Calculated properties

According to r²SCAN, NaCl-type scandium monosulphide has a volume of 17.7 Å³ per atom. Experiment gives ScS (Fm-3m) a volume of 17.23 Å³/atom (diffraction).
According to r2SCAN+rVV10, BaP2 [P21/c] has a volume of 26.6 Å³ per atom.
At the r2SCAN+U level, a random alloy of NiZnP2O7 [C2/m] shows a volume of 10.8 Å³ per atom.
At the r²SCAN level, a random solid solution of Co0.25Fe0.75B [Pnma] shows a volume of 8.0 Å³ per atom.
At the r²SCAN level, hexagonal TiCuSn [P63mc] shows a volume of 16.8 Å³ per atom.
At the r2SCAN+rVV10 level, monoclinic Ca6CuN [C2/m] shows a volume of 30.4 Å³ per atom.
According to r2SCAN+rVV10, rhombohedral Ti2AsTe2 [R-3m] has a volume of 23.0 Å³ per atom.
At the r²SCAN level, a random solid solution of CaZn1.2Ni3.8 [P6/mmm] shows a volume of 14.0 Å³ per atom.
According to r²SCAN, a random solid solution of Ba1.5Ca0.5CuO3 [Immm] has a volume of 15.9 Å³ per atom.
According to r²SCAN, a random solid solution of Zr0.625Ti0.375O2 [P21/c] has a volume of 11.1 Å³ per atom.
At the r2SCAN+rVV10 level, a random solid solution of CuGaTe0.75S1.25 [I-42d] shows a volume of 21.3 Å³ per atom.
At the r2SCAN+U level, a random alloy of GdTi0.25Sc0.75O3 [Pnma] shows a volume of 12.3 Å³ per atom.
According to r2SCAN+U+rVV10, orthorhombic TlMo2O2Cl7 [Pmmn] has a volume of 24.1 Å³ per atom.
At the r2SCAN+U level, monoclinic GdV2O4 [C2] shows a volume of 11.5 Å³ per atom.
At the r²SCAN level, orthorhombic yttrium monoaluminate shows a volume of 10.2 Å³ per atom. In experiments on YAlO3 (P63/mmc), the volume is 12.34 Å³/atom (diffraction).
According to r²SCAN, monoclinic La2ZnRhO6 [P21/c] has a volume of 12.5 Å³ per atom. Experimentally, it has a volume of 12.50 Å³/atom (diffraction).
According to r²SCAN, orthorhombic zirconium digermanide (ZrGe2) [Cmcm] has a volume of 18.3 Å³ per atom. Experiment gives it a volume of 17.78 Å³/atom (diffraction).
According to r²SCAN, a random alloy of Lu0.75Bi0.25VO4 [I41/amd] has a volume of 13.1 Å³ per atom.
According to r²SCAN, a random solid solution of Ti1.5Mn1.5AlC [Pm-3m] has a volume of 13.6 Å³ per atom.
At the r²SCAN level, orthorhombic zinc gallium oxide (ZnGa2O4) [Imma] shows a volume of 10.3 Å³ per atom.
At the r²SCAN level, MgZnO2 [Pmc21] shows a volume of 11.8 Å³ per atom.
At the r2SCAN+rVV10 level, orthorhombic Ba6Pd2Ge [Fmmm] shows a volume of 40.6 Å³ per atom.
At the r²SCAN level, triclinic TiV15O24 [P1] shows a volume of 10.0 Å³ per atom.
At the r2SCAN+rVV10 level, monoclinic Ta2RhS6 [C2/m] shows a volume of 19.2 Å³ per atom.